## monoclinic HfNb<sub>3</sub>S<sub>8</sub> (space group C2/m)
MACE-MPA-0 (machine-learned potential) results
remark: doubtful: it includes the strain energy of another functional's geometry
formation energy per atom: -1.10 eV per atom

## tetragonal Ti<sub>2</sub>AlAg (space group P4/mmm)
DFT (LDA) results
formation energy per atom: -0.23 eV per atom

## tetragonal Ta<sub>2</sub>CoRu<sub>5</sub> (space group I4/mmm)
hybrid DFT (HSE06) results
formation energy per atom: -0.14 eV per atom

## Ag5Cu3 (space group P4/mmm)
hybrid DFT (HSE06) results
formation energy per atom: 0.03 eV per atom

## IrPt (space group Pm-3m)
DFT (r2SCAN) results
formation energy per atom: 0.43 eV per atom

## tetragonal Ru<sub>3</sub>Cu<sub>2</sub>Al<sub>5</sub> (space group P4/mmm)
DFT (PBEsol) results
formation energy per atom: -0.51 eV per atom

## L12 TiPd<sub>3</sub> (space group Pm-3m)
MS1 results
remark: doubtful: it includes the strain energy of another functional's geometry
formation energy per atom: -0.74 eV per atom
observed: TiPd3 (P63/mmc): formation enthalpy -260 kJ/mol (powder, direct synthesis calorimetry)

## monoclinic LiGaSTe (space group Cc)
hybrid DFT (HSE06) results
formation energy per atom: -0.93 eV per atom

## trigonal Pb<sub>2</sub>MgSe<sub>3</sub> (space group P-3m1)
DFT (LDA) results
formation energy per atom: -0.74 eV per atom

## orthorhombic ZnPbHgSnS<sub>4</sub> (space group Pmm2)
AM05 results
remark: doubtful: it includes the strain energy of another functional's geometry
formation energy per atom: -0.27 eV per atom

## tetragonal Ca<sub>3</sub>AsClBr<sub>2</sub> (space group P4/mmm)
SevenNet-0 (machine-learned potential) results
formation energy per atom: -1.94 eV per atom

## rhombohedral GaAl<sub>4</sub>PSb<sub>4</sub> (space group R3m)
vdW-DF-cx results
remark: doubtful: it includes the strain energy of another functional's geometry
formation energy per atom: -0.16 eV per atom